MACE-MPA-0 (machine-learned potential) run on Mo4AlS8 in F-43m, +0.75% biaxial strain in the (001) plane finished: atomic volume = 18.3 Å³/atom [lab value: unstrained Mo4AlS8 (F-43m): volume 17.65 Å³/atom (diffraction)]
DFT (PBE) run on ordered W₀.₇₅Mo₀.₂₅O₃ in P4mm, No. 99, +0.8% biaxial strain in the (001) plane (remark: doubtful) finished: total energy per atom referenced to zero strain = 2.217 meV per atom
LDA+U run on half-Heusler BiLuPt finished: atomic volume = 23.2 Å³/atom
DFT (PBEsol) run on B₂GaN₂P in Imm2, No. 44 finished: near-Fermi-level density of states (DOS, window half-width ≈ 0.2 eV) = 0.117 states/eV per atom
PBE+D3 run on B1 CaTe finished: mean electronic dielectric constant ε∞ = 6.758, static refractive index n(0) averaged over directions = 2.599, extraordinary minus ordinary refractive index = 0.000
DFT (PBEsol) run on NbW in P4/nmm, No. 129 finished: atomic volume = 16.5 Å³/atom
MACE-MPA-0 (machine-learned potential) run on O₂SnZn in P4/nmm, No. 129 (remark: doubtful: it includes the strain energy of another functional's geometry) finished: enthalpy of formation = -1.30 eV per atom
DFT (PBE) run on zinc-blende GaN in F-43m, +1.5% uniaxial strain along [111] finished: calculated minimum vertical band gap = 1.436 eV [lab value: unstrained GaN (zincblende, F-43m): band gap 3.3 eV (0 K, direct)]
hybrid DFT (HSE06) run on HfZr2GeO8 in C222 finished: calculated electronic band gap = 5.39 eV
DFT (PBEsol) run on Ag₃Cu₃Sn₂ in Pmm2, No. 25, -1.5% biaxial strain in the (001) plane finished: longest Cu bond length in the first coordination shell = 3.044 angstrom, relative change in the (001) interplanar spacing = 2.541 %
DFT (LDA) run on BIn₂N₃ in P6₃mc, No. 186 finished: hole effective mass (harmonic mean over directions) = 0.236 m0
DFT (PBEsol) run on Au₅Ba in P6/mmm, No. 191 finished: atomic volume = 21.3 Å³/atom [lab value: volume 21.23 Å³/atom (diffraction)]
GFN1-xTB (tight binding) run on MoS₂, two-dimensional crystal finished: hole effective mass (harmonic mean over directions) = 1.137 m0
DFT (PBE) run on YCr9Si4 in I4/mcm finished: net magnetization = 0.00 μ_B/atom
DFT (PBEsol) run on B3NPAs in Cm finished: cell parameter a = 15.93 angstrom, lattice constant b = 3.082 angstrom, unit-cell parameter c = 5.344 angstrom, theoretical density = 4.090 g/cm^3, mean nearest-neighbour distance = 1.752 angstrom, angle β between the conventional lattice vectors a and c = 109.4 °
DFT (PBE) run on C₂Hf₃Ni₇ in P6₃/mmc, No. 194 finished: cell parameter a = 4.984 angstrom, unit-cell parameter c = 13.42 angstrom
PET-MAD-S 1.6 (machine-learned potential) run on PbZnTe2 in R-3m finished: bulk modulus = 46 GPa
SevenNet-0 (machine-learned potential) run on Lu in P63/mmc finished: atomic volume = 29.5 Å³/atom [lab value: volume 29.50 Å³/atom (diffraction)]
rev-vdW-DF2 run on NbSi₄TaTi₂ in Pmmm, No. 47 finished: atomic volume = 15.1 Å³/atom
DFT (PBE) run on Nb3VC2 in P3m1, +3.6% shear strain between [0001] and [11-20] finished: mean nearest-neighbour distance = 2.143 angstrom, shortest V–X distance (X in the first shell) = 2.067 angstrom, longest V bond length in the first coordination shell = 2.080 angstrom
DFT (PBE) run on Hf₇Nb₂ in P6̄m2, No. 187 finished: enthalpy of formation = 0.08 eV per atom
DFT (PBE) run on CoCuMg₁₄O₁₆ in P4/mmm, No. 123, -4.5% biaxial strain in the (001) plane, other dimensions held (remark: doubtful) finished: near-Fermi-level density of states (DOS, window half-width ≈ 0.4 eV) = 0.127 states/eV per atom, electron spin polarization in an energy window around EF = -51.37 %
DFT (PBEsol) run on ordered Hf₀.₈Ti₀.₂Se₂, two-dimensional crystal, +1% biaxial strain in its plane finished: ionization energy = 5.43 eV
DFT (PBEsol) run on BaFeLaO₆Ti in F4̄3m, No. 216 finished: calculated electronic band gap = 0.00 eV
DFT (PBEsol) run on HfS₄V in I4̄m2, No. 119, at 5 GPa finished: net magnetization = 0.06 μ_B/atom
PET-MAD-S 1.6 (machine-learned potential) run on BaZn₂ in Imma, No. 74 finished: atomic volume = 27.8 Å³/atom
DFT (PBEsol) run on Cd3SeTe2 in C2 finished: near-Fermi-level density of states (DOS, window half-width ≈ 0.2 eV) = 0.020 states/eV per atom
revPBE run on delta-NV (remark: doubtful: the cell's symmetry or starting geometry may have kept it from a lower structure) finished: bulk modulus = 303 GPa [lab value: NV (Fm-3m): bulk modulus 268 GPa (single crystal, film, Voigt-Reuss-Hill average of measured single-crystal elastic constants)]
DFT (LDA) run on InGaTe2 in P-6m2 finished: enthalpy of formation = -0.31 eV per atom
DFT (PBEsol) run on cubic perovskite BaMoO₃ finished: theoretical density = 7.213 g/cm^3, mean nearest-neighbour distance = 2.174 angstrom, cell parameter a = 4.016 angstrom, average Mo-site bond length (6 nearest neighbors) = 2.008 angstrom [lab value: density 7.08 g/cm³ (cubic perovskite, theoretical density), a = 4.04 Å (cubic perovskite)]
DFT (PBEsol) run on La3Si2 in P4/mbm finished: calculated electronic band gap = 0.00 eV
rev-vdW-DF2 run on MoSnTe4 in P2/m finished: average Mo-site bond length (6 nearest neighbors) = 2.738 angstrom